Calculated properties

| crystal | space group | system | theory | cell volume per atom [A^3/atom] | experiment |
|---|---|---|---|---|---|
| InGaAl₂As₂Sb₂ | Pm, monoclinic | - | PBE | 28.4 | - |
| Cu3Au-type Pt₃Mn | - | spins alternating (001) planes | PBE | 15.1 | Pt3Mn (Pm-3m): volume 14.80 Å³/atom (diffraction) |
| ScInGa₂O₆ | R3, rhombohedral | - | MACE-MPA-0 (machine-learned potential) | 11.2 | - |
| AgCuCoSn | F4̄3m, cubic | at 7.5 GPa | SevenNet-0 (machine-learned potential) | 14.7 | - |